Calculated properties

[HSE] Mg4ZnS5 in R3m, on the lattice of Mg4ZnSe5: computed E_g = 3.21 eV
[r2SCAN+rVV10] LaSc₃O₆ in R3, No. 146: enthalpy of formation = -3.85 eV atom⁻¹
[r²SCAN] W3Mo5 in Im-3m: enthalpy of formation = 0.00 eV atom⁻¹
[AM05] HfZrPb in P4/nmm, No. 129: density of states within about 0.2 eV of the Fermi energy = 0.755 states/eV per atom
[PET-MAD-S 1.6 (machine-learned potential)] Zn2SnTe2Se2 in P2: B_0 = 38 GPa
[r2SCAN0] magnesium selenide (MgSe) in P4₂/mnm, No. 136: computed E_g = 4.67 eV [expt.: MgSe (zinc blende, F-43m): band gap = 4.05 eV (300 K)]
[r²SCAN] WRu3Si4 in R3: density = 9.333 g cm⁻³, ⟨d_NN⟩ = 2.391 Å, a = 6.701 Å, c = 8.227 Å, average Si-site bond length (13 nearest neighbors) = 2.728 Å
[GGA-PBEsol] LaIrGe in P4/nmm, No. 129: V/N = 21.3 Å³ per atom
[DFT-LDA] ZrS2 in Fd-3m: V/N = 22.0 Å³ per atom
[SevenNet-0 (machine-learned potential)] MnGaSi in I4/mmm, No. 139, +2% biaxial strain in the (001) plane, other dimensions held: E(ε) − E(0) = 10.54 meV/atom, avg. in-plane stress (+ = tension) = 5.614 GPa
[HSE] Lu3S2 in R-3m: B_0 = 80 GPa
[SG4] α-tungsten diphosphide, +1.5% uniaxial strain along [100]: V/N = 14.5 Å³ per atom [expt.: unstrained WP2 (C2/m): volume = 14.60 Å³/atom (diffraction)]
[r2SCANh] NbRuAs in F-43m, No. 216: computed min. direct gap = 2.544 eV
[r²SCAN] Pt₄Pd₆LiCu in I4/mmm, No. 139: a = 3.919 Å, c = 22.51 Å, density = 14.31 g cm⁻³, ⟨d_NN⟩ = 2.676 Å
[SCAN+rVV10] omega-phase titanium: computed E_g = 0.00 eV [expt.: Ti (hexagonal): band gap = 0 eV (a metal, no gap)]
[GGA-PBEsol] Cs₂CaSe₂ in Ibam, No. 72 (remark: without LO-TO splitting): highest Γ-point phonon frequency = 272 cm⁻¹